GGA-PBEsol predicts that a sheet of TiSnTaS6 (under an in-plane biaxial strain of +2.4%) has a theoretical band gap of 0.00 eV.

r2SCAN+rVV10 gives ordered Ga0.5Al0.5P0.5Sb0.5 (space group Pmm2, #25) a bulk modulus B of 70 GPa.

GGA-PBEsol gives Sr2LaRuO6 (space group R-3, #148) a maximum local spin moment of 1.780 Bohr magnetons.

GGA-PBEsol gives SnTe (space group Fm-3m, #225) (lattice parameters set to GeTe values) a nearest-neighbor distance averaged over all atoms of 2.948 Å and an average distance from the Sn site to its 6 nearest neighbors of 2.948 Å.

SCAN predicts that BaTi2SnO6 (space group P4/mmm) has a theoretical smallest direct gap of 1.859 eV.

GGA-PBE predicts that BiSbO4 (space group Cmmm, #65) has a ΔH_f of -1.27 eV per atom.

GGA-PBE gives Nb2TiVO8 (space group Pmmm) a total magnetic moment per atom of 0.21 μB per atom.

r2SCANh gives TiSiO4 (space group P2, #3) (biaxial ε_∥ = +2.4%, (001) plane) a theoretical band gap of 5.03 eV.

HSE06@PBE predicts that LaLuAl2O6 (space group Imm2, #44) has a theoretical band gap of 6.40 eV.

LDA gives Cd2AsCl (space group R3m) (remark: without LO-TO splitting) a highest-frequency Γ mode without LO–TO splitting of 239 cm-1.

revPBE gives hexagonal Co2Ge (space group P63/mmc, #194) an electronic density of states near the Fermi level (within about 0.2 eV) of 1.009 states/eV per atom.

SevenNet-0 (machine-learned potential) gives Sr2TiNbO6 (space group I4/m, #87) a ΔH_f of -3.00 eV per atom.

MACE-MPA-0 (machine-learned potential) predicts that AuCd3 (space group Pm-3m, #221) (biaxial ε_∥ = -1.6%, (001) plane) has a strain energy per atom of 2.428 meV per atom and an average of the two in-plane principal stresses (tension taken as positive) of -1.242 GPa.

r²SCAN gives InCu7O4 (space group C2/m) (-2% biaxial strain in the (001) plane) a theoretical smallest direct gap of 0.513 eV.

r²SCAN gives InScO3 (space group P3m1, #156) (biaxial ε_∥ = -1.2%, (11-20) plane) a strain energy per atom of 2.462 meV per atom and an average of the two in-plane principal stresses (tension taken as positive) of -2.526 GPa.

GGA-PBEsol predicts that Cu2InAlO4 (space group P-3m1) (-1.5% biaxial strain in the (10-10) plane) has a length of lattice vector c of 11.35 Å, a ρ of 5.997 g/cc, a nearest-neighbor distance averaged over all atoms of 1.870 Å, a shortest bond length from Cu to its first coordination sphere of 1.813 Å and a maximum distance from Cu to its first-shell neighbors of 1.819 Å.

optB88-vdW gives SnReSe4 (space group P-6m2) (+3.6% shear strain between [11-20] and [1-100]) an electronic density of states near the Fermi level (within about 0.2 eV) of 0.554 states/eV per atom, a strain energy per atom of 2.319 meV per atom and a τ_shear of 0.859 GPa.

WC predicts that LaIr3Si2 (space group P6/mmm, #191) has an electronic density of states near the Fermi level (within about 0.2 eV) of 0.250 states/eV per atom.

GGA-PBEsol gives Mg3PH3 (space group Pm-3m, #221) a ΔH_f of -0.14 eV per atom.

GGA-PBEsol gives InSbTe3 (space group Cm, #8) (at 2 gigapascals) a volume of 32.8 Å³/atom.

PBEsol+D3 predicts that beta-InSe (space group P63/mmc, #194) has a minimum optical phonon frequency ω_min at the Γ point (imaginary modes negative) of 20.01 cm-1.

GGA-PBE gives ordered K0.5Na0.5LiSe (space group P4mm, #99) (biaxial ε_∥ = -2%, (001) plane) a volume of 22.7 Å³/atom.

AM05 predicts that face-centered cubic Cu has an electronic density of states near the Fermi level (within about 0.2 eV) of 0.309 states/eV per atom and a mean carrier speed at the Fermi energy of 10.71 10⁵ m/s.

GGA-PBE predicts that beta-ZrSi (space group Cmcm, #63) (biaxial ε_∥ = -1.5%, (010) plane) has a volume of 17.3 Å³/atom. As measured, unstrained ZrSi (Cmcm) has a volume of 17.49 Å³/atom (diffraction).

GGA-PBEsol gives LiLaZn4Ge4 (space group P4mm, #99) a volume of 18.8 Å³/atom.

MACE-MPA-0 (machine-learned potential) predicts that TaMo3N4 (space group P-3m1, #164) has a minimum optical phonon frequency ω_min at the Γ point (imaginary modes negative) of 91.29 cm-1.

HSE gives a sheet of WSeTe a theoretical smallest direct gap of 1.782 eV.

GGA-PBEsol predicts that InGaSe2 (space group I222) (+1.5% biaxial strain in the (001) plane, other dimensions held) has a strain energy per atom of 2.558 meV per atom and an average of the two in-plane principal stresses (tension taken as positive) of 1.183 GPa.

SevenNet-0+D3(BJ) (machine-learned potential) predicts that ordered Rb0.4K0.6Cl (space group C2/m, #12) (+2% (001) biaxial strain, out-of-plane dimension fixed) has a strain energy per atom of 3.286 meV per atom and an average of the two in-plane principal stresses (tension taken as positive) of 0.876 GPa.

GGA-PBE predicts that t-ZrO2 (biaxial ε_∥ = +0.75%, (110) plane) has a minimum optical phonon frequency ω_min at the Γ point (imaginary modes negative) of 57.78 cm-1, a mean electronic dielectric constant ε_∞ of 5.468 and a static refractive index n(0) averaged over directions of 2.338. Experiment gives ZrO2 (tetragonal, P42/nmc) a refractive index of 2.05 (film, visible region, approximate). Experiment gives unstrained ZrO2 (tetragonal, P42/nmc) an electronic permittivity of 4.9 (average over directions).

GGA-PBE predicts that Mg2Ni8P (space group P4/mmm, #123) has a total magnetic moment per atom of 0.13 μB per atom.

GGA-PBEsol predicts that ordered Al0.5Ga0.5As (space group P3m1, #156) has a minimum optical phonon frequency ω_min at the Γ point (imaginary modes negative) of 61.91 cm-1.